DFT results

compound; symmetry; system; measured; theory; remark; result
Zr2TiC3; No. 164; -; -; WC; doubtful: it includes the strain energy of another functional's geometry; E_form -0.9 eV per atom
KGaSSe; No. 187; -; -; rVV10; -; D(E) averaged from about 0.2 eV below to about 0.2 eV above E_F 0.567 states/eV per atom
TiCoAgAl; P4mm; -; -; SCAN; doubtful; Fermi velocity averaged over the Fermi surface 2.642 10⁵ m/s
SbVAs2Br2; No. 187; -; -; LAK; -; "D(E) averaged from about 0.2 eV below to about 0.2 eV above E_F 0.344 states/eV per atom; spin polarization around the Fermi energy 43.22 %; maximum spin magnetic moment on a single atom 0.903 μB"
Mg4ZnCdO6; No. 6; -1% (001) biaxial strain; -; mBJ; -; calculated electronic band gap 4.4 eV
MoAl2B2; No. 44; -; -; DFT (LDA); doubtful: it includes the strain energy of another functional's geometry; E_form 0.0 eV per atom
O3-lithium nickel oxide; -; +0.8% (0001) biaxial strain; -; DFT (PBEsol); -; strain perpendicular to the (0001) plane -0.562 %
TaWCo3Cu; No. 160; -; -; MACE-MPA-0 (machine-learned potential); -; lowest optical-branch frequency at the BZ center (negative for an imaginary mode) 19.78 cm^-1
IrPt; R-3m; -1.5% biaxial strain in the (10-10) plane; -; DFT (LDA); -; "D(E) averaged from about 0.2 eV below to about 0.2 eV above E_F 1.187 states/eV per atom; Fermi velocity averaged over the Fermi surface 5.298 10⁵ m/s; strain-induced change in total energy 11.08 meV atom⁻¹; mean in-plane normal stress in the tension-positive convention -8.909 GPa"
Hg3Bi2; No. 224; -; -; WC; -; D(E) averaged from about 0.2 eV below to about 0.2 eV above E_F 0.628 states/eV per atom
HfVN2; No. 123; under uniaxial strain of -3.6% in the [100] direction, other dimensions fixed; -; DFT (PBE); not the ground state; magnetic moment per atom 0.3 μB per atom
Ge2NBr; Pmn21; on the lattice of Ge2NCl; -; HSE06@PBE; -; calculated electronic band gap 0.9 eV
SnSiO4; No. 216; -; -; rigid-ion Morse (force field); -; average volume per atom 23 Å3/atom
InGaAl2N4; No. 187; P = 8 GPa; -; r²SCAN+D3(BJ)-ATM+SOC; -; effective mass of electrons 0.21 mₑ
FeCoPtNi; Pmmm; -1% biaxial strain in the (001) plane; -; PET-OMat-S (machine-learned potential); -; "strain-induced change in total energy 2.200 meV atom⁻¹; mean in-plane normal stress in the tension-positive convention -2.901 GPa"
Nb2WMoS8; P3m1; -; -; r²SCAN+D3(BJ); doubtful; D(E) averaged from about 0.4 eV below to about 0.4 eV above E_F 0.341 states/eV per atom
Ni2VSb; Fm-3m; -; -; PET-OMat-S (machine-learned potential); without LO-TO splitting; highest phonon wavenumber at q = 0 (without LO–TO splitting) 177 cm^-1
Ga2ScN3; No. 156; -; -; DFT (PBEsol); without LO-TO splitting; highest phonon wavenumber at q = 0 (without LO–TO splitting) 688 cm^-1
rock-salt sodium hydride; -; uniaxial strain ∥ [001]: -2.4%; unstrained NaH (rock salt, Fm-3m): density = 1.38 g/cm³ (direct determination); DFT (PBEsol); -; "calculated density 1.469 g/cc; nearest-neighbor distance averaged over all atoms 2.338 Å; minimum first-shell distance around Na 2.338 Å; maximum distance from Na to its first-shell neighbors 2.408 Å; mean lateral strain ε_lat 0.523 %"
W2CrO9; Cmmm; -; -; PET-OMat-S (machine-learned potential); -; bulk modulus B_0 122 GPa
MoSTe; -; two-dimensional structure, -2% in-plane biaxial strain; -; PET-OMat-S (machine-learned potential); without LO-TO splitting; highest phonon wavenumber at q = 0 (without LO–TO splitting) 427 cm^-1
Hf2WMo3N6; P3m1; -2.25% biaxial strain in the (0001) plane, other dimensions held; -; PET-OMAD-S (machine-learned potential); -; "strain-induced change in total energy 22.62 meV atom⁻¹; mean in-plane normal stress in the tension-positive convention -16.51 GPa"
NaBiO2; No. 12; -; -; DFT (PBE); -; "m_h* (harmonic average over directions) 4.700 mₑ; energy difference ΔE with respect to the P4mm phase -49.57 meV atom⁻¹"
BaSrGe2O6; No. 123; -; -; DFT (PBE); -; "calculated density 6.475 g/cc; nearest-neighbor distance averaged over all atoms 2.103 Å; cell parameter a 3.911 Å; lattice constant c 7.815 Å; average nearest-neighbor distance at the 6-coordinate Ge site 1.955 Å"
HfGeN2; No. 123; -; -; DFT (PBE); -; "D(E) averaged from about 0.2 eV below to about 0.2 eV above E_F 0.355 states/eV per atom; Fermi velocity averaged over the Fermi surface 6.999 10⁵ m/s"
defect chalcopyrite zinc indium telluride; -; P = 6 GPa; ZnIn2Te4 (I-4) at ambient pressure: highest zone-centre phonon = 171 cm⁻¹ (far-infrared reflectivity); DFT (PBEsol); without LO-TO splitting; highest phonon wavenumber at q = 0 (without LO–TO splitting) 216 cm^-1
HSnPO3; -; sheet; -; DFT (LDA); -; calculated lowest direct bandgap 4.061 eV
HfSi2N4; Pm; -1% uniaxial strain along [010]; -; GFN1-xTB (tight binding); -; average volume per atom 13 Å3/atom
PbMgSSe; No. 160; P = 2 GPa; -; PET-MAD-S 1.6 (machine-learned potential); -; average volume per atom 26 Å3/atom
magnesium metagermanate ilmenite; -; P = 6 GPa; MgGeO3 (Pbca) at ambient pressure: optical gap = 5.68 eV (polycrystal, 295 K, diffuse reflectance); DFT (PBEsol); -; calculated lowest direct bandgap 4.344 eV
GaAlO3; No. 155; R32 atomic arrangement with 29% mixed pairs; -; DFT (PBE); doubtful: it includes the strain energy of another functional's geometry; E_rel (reference: R32 ordering, 71% unlike pairs) -1.483 meV atom⁻¹
Zr2Ta3C5; No. 166; -3.6% (0001) biaxial strain; -; MACE-MPA-0 (machine-learned potential); -; "strain-induced change in total energy 63.96 meV atom⁻¹; mean in-plane normal stress in the tension-positive convention -24.87 GPa"